First-principles data

Compound	Symmetry	experiment	Functional	Result
luzonite-type InGa3N4	-	In0.25Ga0.75N (alloy, wurtzite, P63mc): band gap = 2.71 eV (film, spectroscopic ellipsometry)	HSE06	theoretical band gap 2.1 eV
Ca2CdAs2	Cmc21, #36	-	r2SCAN	r2SCAN-BTE phonon thermal conductivity at room temperature, maximised over all directions 2.50 W/mK